DFT results

- Co$_2$Fe$_3$Ti (No. 65): EAM (force field) lowest optical phonon at the zone centre (negative if imaginary) 73.49 cm⁻¹
- Li2PbIn (P4/mmm): PBE energy of formation -0.28 eV per atom
- Pb$_2$RbPBr$_2$ (No. 187), biaxially strained by -2% in the (0001) plane: RPBE theoretical smallest direct gap 0.532 eV
- B20 CoSi, biaxially strained by -2% in the (001) plane: GFN1-xTB (tight binding) energy relative to the unstrained cell 10.55 meV/atom, mean in-plane stress, positive in tension -7.659 GPa
- SnHfO$_4$ (No. 166): r²SCAN theoretical smallest direct gap 3.410 eV
- AgZrSi$_2$ (No. 129): LAK (remark: doubtful: it includes the strain energy of another functional's geometry) energy of formation -0.17 eV per atom
- HfPbO$_3$ (No. 140): LAK (remark: doubtful: it includes the strain energy of another functional's geometry) energy of formation -2.94 eV per atom
- Sn$_3$TiS$_8$, 2D sheet: PBE electron affinity 5.92 eV
- ThIrGa (P-62m): MACE-MPA-0 (machine-learned potential) energy of formation -0.93 eV per atom
- GaSb (No. 186), at the lattice parameters of InSb: PET-OMat-S (machine-learned potential) bulk modulus 17 GPa [expt.: unstrained GaSb (zincblende, F-43m): bulk modulus = 56 GPa]
- PbPt$_6$Si$_2$ (No. 174): PET-OMat-S (machine-learned potential) elastic constant C11 152.2 GPa, elastic constant C12 177.1 GPa, elastic constant C13 136.1 GPa, elastic constant C33 197.5 GPa, elastic constant C44 25.43 GPa
- ordered Sn$_{0.0625}$Ge$_{0.1875}$Si$_{0.75}$ (No. 8), biaxially strained by +2.4% in the (100) plane: PBE theoretical smallest direct gap 0.444 eV
- Al$_2$Ga$_4$Sb$_2$PN$_3$ (No. 6), uniaxial [001] strain of +0.8%: MACE-MPA-0 (machine-learned potential) volume 19.4 Å³ per atom
- Ga$_2$S$_2$Te (No. 109), +3.6% (001) biaxial strain, out-of-plane dimension fixed: PBEsol static permittivity 9.3
- Ni$_2$CoFe (No. 119): MACE-MPA-0 (machine-learned potential) elastic constant C44 140.7 GPa, Poisson's ratio (Hill average) 0.290, longitudinal speed of sound in a polycrystal 6.083 km/s, transverse speed of sound in a polycrystal 3.307 km/s, elastic Debye temperature 490.6 K
- LiFeS2O8 (C2/m), -1.5% biaxial strain in the (100) plane: PBEsol (remark: doubtful) theoretical band gap 0.61 eV
- V$_2$ZrNbSi$_4$ (No. 25): PBE density of states within about 0.2 eV of the Fermi level 0.692 states/eV per atom
- Al7N2P3As2 (Cm), at 1.5 GPa: WC theoretical band gap 0.78 eV
- BaTiIr6Si4 (P6/mmm): PBEsol volume 16.2 Å³ per atom
- PbAl (No. 12): r²SCAN density of states within about 0.2 eV of the Fermi level 0.416 states/eV per atom, mean Fermi velocity 11.86 10⁵ m/s
- NbAlN2 (P-3m1), -2.4% biaxial strain in the (0001) plane: r²SCAN density of states within about 0.2 eV of the Fermi level 0.213 states/eV per atom, energy relative to the unstrained cell 24.43 meV/atom, mean in-plane stress, positive in tension -17.79 GPa
- Al$_2$GaN$_3$ (No. 36), biaxially strained by -2.4% in the (001) plane: PBEsol longest distance from Ga to its first shell of neighbours 1.942 Å, strain normal to the (001) plane 1.263 %
- Bi2S3, sheet, -2% biaxial strain in its plane: r²SCAN mean distance to the nearest neighbour 2.617 Å, height between the outermost atoms 6.534 Å, shortest distance from Bi to its first shell of neighbours 2.597 Å, longest distance from Bi to its first shell of neighbours 3.164 Å
- Al$_2$Ga$_4$P$_5$Sb (No. 8), biaxially strained by -1.6% in the (010) plane: PBEsol volume 21.0 Å³ per atom
- ordered ZnSe$_{0.875}$Te$_{0.125}$ (No. 160): PBEsol mean electron mass 0.08 electron masses
- Na$_2$HCl (No. 166), biaxially strained by +3% in the (0001) plane: HSE06@PBE theoretical band gap 4.93 eV
- SrBiSe2F, sheet: LAK energy of formation -1.91 eV per atom
- AlN: r²SCAN lowest optical phonon at the zone centre (negative if imaginary) 249.3 cm⁻¹
- BiTe (No. 225), biaxially strained by +1% in the (110) plane: GFN1-xTB (tight binding) energy relative to the unstrained cell 1.175 meV/atom, mean in-plane stress, positive in tension 0.642 GPa
- Ni$_2$SiO$_4$ (No. 227), ferromagnetic (001) planes stacked antiferromagnetically: PBEsol volume 9.2 Å³ per atom [expt.: Ni2SiO4 (Fd-3m): volume = 9.30 Å³/atom (293 K, diffraction)]
- rock salt ScS: PBEsol elastic constant C44 34.90 GPa
- MnSe$_2$ (No. 205): revPBE density of states within about 0.4 eV of the Fermi level 0.694 states/eV per atom, spin polarisation near the Fermi level -80.09 %, largest spin moment on one atom 1.193 μB [expt.: MnSe2 (cubic, Pa-3): ordered moment = 5 μB (for Mn, 4.2 K)]